Computed values

Li$_{3}$NbS$_{2}$Se$_{2}$ (space group #35) by r²SCAN → conduction-band effective mass 1.77 mₑ
InGaAlN$_{3}$ (space group #156) by SCAN → conduction-band effective mass 0.15 mₑ
CCl$_{3}$F$_{3}$Si (space group #12), +0.8% uniaxial strain along [100] by HSE06+D3 → unit-cell parameter a 11.96 angstrom, b lattice parameter 9.356 angstrom, lattice parameter c 6.319 angstrom, volumetric mass density 1.913 g cm⁻³, average nearest-neighbor distance 1.669 angstrom, shortest Cl–X distance (X in the first shell) 2.008 angstrom [observed: CCl3F3Si (C2/m): a = 11.644, b = 9.383, c = 6.227 Å (single crystal, single-crystal X-ray diffraction, on the paper's own axes)]
Ca$_{2}$Ag$_{2}$STeF$_{2}$ (space group #99) by r2SCAN+rVV10 → elastic stiffness c13 49.88 GPa, elastic stiffness c33 89.81 GPa, elastic stiffness c44 32.08 GPa, ν$_{VRH}$ 0.300, polycrystalline longitudinal elastic wave velocity v$_{l}$ 4.494 km s⁻¹, polycrystalline shear wave velocity 2.402 km s⁻¹
TaMoCo$_{4}$Al$_{2}$ (space group #123), -1.5% biaxial strain in the (001) plane by GGA-PBEsol → unit-cell parameter a 4.068 angstrom, lattice parameter c 6.010 angstrom, volumetric mass density 9.461 g cm⁻³, average nearest-neighbor distance 2.523 angstrom, shortest Mo–X distance (X in the first shell) 2.517 angstrom, distance from Mo to its farthest first-shell neighbor 2.517 angstrom
Ca$_{2}$Pd$_{3}$O$_{5}$ (space group #65), at 15 GPa by PBEsol+DMFT → highest long-lived on-site d-electron moment in the paramagnetic (PM) phase 0.106 μ_B, maximum equal-time d-shell moment 0.944 μ_B, quasiparticle mass renormalization 1.213
MnGeN$_{2}$ (space group #194) by SevenNet-l3i5 (machine-learned potential) → bulk modulus K 110 GPa
wurtzite HgS by GGA-PBEsol → elastic stiffness c13 44.92 GPa, elastic stiffness c33 92.39 GPa, elastic stiffness c44 12.50 GPa, ν$_{VRH}$ 0.409, polycrystalline longitudinal elastic wave velocity v$_{l}$ 3.150 km s⁻¹, polycrystalline shear wave velocity 1.234 km s⁻¹ [observed: HgS (cinnabar, P3121): longitudinal speed of sound = 2.4 km/s, transverse speed of sound = 1.27 km/s]
BeMn$_{3}$Te$_{4}$ (space group #115) by SevenNet-0 (machine-learned potential) (remark: not the ground state) → volume 29.8 Å³ per atom
NaUS4 (space group R-3m) by SevenNet-l3i5 (machine-learned potential) → enthalpy of formation -0.93 eV/atom
Heusler GdAg$_{2}$In, +2.25% shear strain between [110] and [001] by HSE → total magnetic moment per atom 1.79 μ_B/atom
Nb$_{2}$Au$_{4}$Cd$_{3}$ (space group #164) by SOGGA → calculated bandgap energy 0.00 eV